Simulation summary

## Ga4GeSb2Te (space group I-42m)
r2SCAN results
calculated band gap: 0.46 eV

## pure-silica zeolite A (SiO₂)
r²SCAN0 results
calculated band gap: 8.59 eV
experimental value: SiO2 (phase not stated): band gap 9.0 eV (300 K)

## chalcopyrite ZnSnP2 (space group I-42d)
HSE06+D3 results
calculated band gap: 1.91 eV
experimental value: band gap 1.66 eV

## defect chalcopyrite zinc indium selenide
DD-r²SCANH with spin-orbit coupling results
calculated band gap: 2.13 eV
experimental value: band gap 1.82 eV (defect chalcopyrite, photoelectric)

## Bi₃Ge₆WO₁₈ (space group #1)
HSE06 results
calculated band gap: 2.67 eV

## barium silver telluride Ba₂Ag₂Te₃ (space group #12)
SCAN results
calculated band gap: 1.52 eV

## intermetallic MoNi₈ (space group #139)
r2SCAN results
calculated band gap: 0.00 eV

## magnesium zinc arsenide MgZn₂As₂ (space group #164)
B3LYP results
calculated band gap: 0.91 eV

## germanium disulfide (space group #137)
HSE06+D3 results
calculated band gap: 2.35 eV
experimental value: GeS2 (amorphous): optical gap 3.07 eV (298 K, Tauc gap)

## Rb₂AgPS₄ (space group #2)
HSE06 results
calculated band gap: 3.43 eV
experimental value: band gap 2.6 eV (298 K, diffuse reflectance)

## magnesium mercury selenide MgHgSe₂ (space group #122)
an optimally tuned hybrid with spin-orbit coupling results
calculated band gap: 2.04 eV

## strontium titanium oxide Sr₃Ti₂O₆ (space group #139)
r2SCAN results
calculated band gap: 0.00 eV

## Pa2CCl2 (space group R-3m)
r²SCAN+D4 results
calculated band gap: 0.00 eV

## intermetallic Ta₂NbRu₃ (space group #51)
r2SCAN results
calculated band gap: 0.00 eV

## MgSiSb₂ (space group #122)
HSE06 results
calculated band gap: 1.45 eV

## intermetallic SrMgAg₂ (space group #62)
r²SCAN+rVV10 results
calculated band gap: 0.00 eV

## gadolinium zirconium oxide Gd₂ZrO₅ (space group #14)
HSE06 results
calculated band gap: 5.48 eV

## intermetallic VGa (space group #123)
r2SCAN results
calculated band gap: 0.00 eV
experimental value: VGa (phase not stated): band gap 0 eV (a metal, no gap)

## intermetallic La₄Mg (space group #139)
optB86b-vdW results
calculated band gap: 0.00 eV

## La₁₆FeO₁₆Se₃S₈ (space group #8)
HSE06 results
calculated band gap: 1.21 eV

## ullmannite-type PdSbSe
HSE06 results
calculated band gap: 0.00 eV
experimental value: PdSbSe (phase not stated): band gap 0 eV (a metal, no gap)

## FePt5 (space group Cmmm)
r2SCAN results
calculated band gap: 0.00 eV

## PrLu31O32(O2)16 (space group Cm)
HSE06 results
remark: 4f levels left out
calculated band gap: 5.85 eV

## rubidium barium phosphide RbBaP (space group #129)
HSE06 results
calculated band gap: 1.37 eV